1. Li<sub>2</sub>Pt(11-20) slab in #191, 8.3 Å thin film: GGA-PBE (remark: doubtful: it includes the strain energy of another functional's geometry) specific surface energy 0.86 J/m^2
2. lutetium orthoaluminate in #161: PBE+D3(BJ) (remark: doubtful: it includes the strain energy of another functional's geometry) formation energy per atom -3.28 eV/atom
3. alpha-germanium(II) sulfide, 2D sheet, thickness of 3 layers: GGA-PBEsol ionisation energy 4.95 eV [measured: GeS (orthorhombic (GeS-type, Pnma)): ionisation energy = 5.7 eV (photoemission)]
4. Zr<sub>2</sub>NbN<sub>3</sub> in #164: PET-OMat-S (machine-learned potential) atomic volume 11.7 Å3/atom
5. TiTa2Ru3 in P4/mmm, (101) surface, 5.8 Å film: PET-OMat-S (machine-learned potential) specific surface energy 2.53 J/m^2
6. TaMoSe<sub>3</sub>Te in #156, substitutional Nb impurity at the Ta site, 1 in every 4 substituted: PBE+D3(BJ) length of lattice vector a 3.410 Å, lattice constant c 12.81 Å, ⟨d⟩ from the doped site to its 6 NNs 2.595 Å, relative change in volume per atom -0.119 %
7. ZnHgTe2 in R3m, (11-20) surface, 4.5 Å film: r2SCAN+rVV10 computed smallest valence-to-conduction band gap at the same k-point 1.974 eV
8. carborundum in #166: GGA-PBE atomic volume 11.1 Å3/atom [measured: SiC (R3m): volume = 10.33 Å³/atom (diffraction)]